First-principles data

Within MS-PBEl, NaSrAlF6 (P312) is found to have a cell volume per atom of 14.6 Å3/atom. As measured, NaSrAlF6 (Pna21) has a volume of 12.72 Å³/atom (diffraction). Within DFT (r2SCAN), CdAlB4 (Immm) is found to have a cell volume per atom of 9.8 Å3/atom.